Simulation summary

| Crystal | Space group | Method | Cell volume per atom [Å³ per atom] | expt. |
|---|---|---|---|---|
| ordered Mg0.75Hg0.25 | No. 221 | r2SCAN meta-GGA | 20.6 | Mg0.75Hg0.25 (R32): volume = 21.68 Å³/atom (diffraction) |
| As2S3 | No. 5 | r2SCAN+rVV10 | 24.0 | As2S3 (P21/c): volume = 23.38 Å³/atom (diffraction) |
| LiHf2Co2CuSn2 | R3m | r2SCAN meta-GGA | 15.2 | - |
| AlCs3O3 | No. 14 | r2SCAN meta-GGA | 23.7 | - |
| monoclinic NiP2 | No. 15 | r2SCAN meta-GGA | 14.7 | volume = 14.50 Å³/atom (diffraction) |
| Mo3CsO9 | No. 191 | r2SCAN+rVV10 | 13.8 | Mo3CsO9 (C2/m): volume = 15.06 Å³/atom (diffraction) |
| AuSbTe | No. 19 | r2SCAN+rVV10 | 28.3 | - |
| Sr4Ni3O9 | P321 | r2SCAN+U | 12.5 | - |
| Li2B | No. 63 | rev-vdW-DF2 | 13.3 | - |
| Nb8TaO | No. 71 | r2SCAN meta-GGA | 16.9 | - |
| CdGeTeO6 | No. 149 | HSE06 hybrid DFT | 12.0 | - |
| GeAs2 | No. 62 | r2SCAN+rVV10 | 23.8 | - |
| Pt6Co7 | No. 166 | r2SCAN meta-GGA | 13.1 | - |
| L21 InPt2Sc | - | DFT (PBEsol) | 17.2 | - |
| Ga5Zn3La2 | No. 115 | DFT (PBEsol) | 19.1 | - |
| ordered Mg0.25Zn0.75O | No. 186 | r2SCAN meta-GGA | 11.8 | - |